Simulation summary

CrTiHfN3 in Imm2, (010) face, t_film = 4.3 Å; r²SCAN; vacuum work function 3.0 eV
NbSiC2 in P3m1, (11-20) surface, 8.0 Å film; r²SCAN; vacuum work function 4.2 eV
SbRhS4, Bi substituting for S (next to 3 Rh) in a sheet, 4.17% Bi; r2SCAN+D3(BJ)-ATM (remark: doubtful); vacuum work function 5.6 eV
D03 Mg3La, (110) face, t_film = 5.3 Å; GGA-PBEsol; vacuum work function 3.4 eV
LiCdPtSn in F-43m, (110) surface, 9.2 Å film; GGA-PBEsol; vacuum work function 4.1 eV
MoSiC2 in R3m, (11-20) face, t_film = 4.7 Å; GGA-PBE; vacuum work function 4.7 eV
LiRh2As in Fm-3m, (110) face, t_film = 4.1 Å; r²SCAN; vacuum work function 4.1 eV
gamma-nickel, (110) face, t_film = 3.7 Å; GGA-PBEsol; vacuum work function 4.6 eV [expt.: work function = 5.04 eV (fcc, single crystal, (110) face, photoemission)]
lanthanum bismuthide, (001)-oriented film, ~10 Å thick, outermost La replaced by Lu; HSE; vacuum work function 4.3 eV
fluorite-type ScH2 in Fm-3m, (110) surface, 6.7 Å film; DFT-LDA; vacuum work function 2.6 eV
Na3Bi in Fm-3m, (110) surface, 8.1 Å film; PBEsol+D3(BJ); vacuum work function 3.5 eV
face-centered cubic aluminum, (111) face, t_film = 7.0 Å; r²SCAN; vacuum work function 3.9 eV [expt.: work function = 4.26 eV ((111) face)]
WPt in Pmma, (001) surface, 5.0 Å film; rev-vdW-DF2; vacuum work function 5.3 eV
α-tungsten disilicide, (001) face, t_film = 7.8 Å; GGA-PBEsol; vacuum work function 4.6 eV [expt.: WSi2 (I4/mmm): work function = 4.62 eV]
zirconium, (0001)-oriented film, thickness: approx. 13 Å; GGA-PBEsol; vacuum work function 4.3 eV
SnGeRhVTe6, sheet; GGA-PBE (remark: doubtful); vacuum work function 4.7 eV
iron diarsenide in Pnnm, (100) face, t_film = 15.8 Å; GGA-PBEsol (remark: doubtful); vacuum work function 4.8 eV
HfSnTe2Se2, isolated sheet; WC (remark: doubtful); vacuum work function 5.6 eV
PdSi in P4/nmm, (001) surface, 15.1 Å film; GGA-PBEsol; vacuum work function 4.3 eV
Co3Se4, (001) film, about 11 Å thick, with Te for the outermost Se; GGA-PBEsol; vacuum work function 4.6 eV
HfTi2 in C2/m, (100) face, t_film = 21.2 Å; GGA-PBE; vacuum work function 3.4 eV
ScAu2 in I4/mmm, (001) face, t_film = 17.6 Å; WC; vacuum work function 4.5 eV
Ni2TlS2 in I4/mmm, (101) face, t_film = 7.1 Å; DFT-LDA; vacuum work function 4.9 eV
Ta2VC3 in C2/c, (010) surface, 4.6 Å film; GGA-PBEsol; vacuum work function 4.3 eV
CuSnO2 in P4mm, isolated sheet, 3-layer; PBE+D3(BJ); vacuum work function 5.1 eV
tetragonal iron telluride, isolated sheet, 1-layer slab; rev-vdW-DF2; vacuum work function 4.4 eV [expt.: FeTe (P4/nmm): work function = 4.43 eV (film, 10 layers, (001) face, UPS)]
GaP, (110) film, about 10 Å thick, with N for the outermost P; GGA-PBEsol; vacuum work function 4.9 eV
hcp Fe in P63/mmc, (10-11) surface, 7.5 Å film; GGA-PBE (remark: doubtful); vacuum work function 5.1 eV [expt.: Fe (α): work function = 4.5 eV (Richardson value, thermionic emission)]
Sn3H, isolated sheet, H → F in the outermost H layer; GGA-PBEsol; vacuum work function 6.8 eV
B2 nickel monoaluminide in Pm-3m, (110) face, t_film = 12.3 Å; optB88-vdW; vacuum work function 5.0 eV [expt.: work function = 4.8 eV (single crystal, (110) face)]
TiRuSi, (001) film, about 7 Å thick (on the ordered crystal's own axes), with C for the outermost Si; GGA-PBE; vacuum work function 3.2 eV
Ti2SiGe in C2/m, (100) face, t_film = 6.5 Å; DFT-LDA; vacuum work function 3.9 eV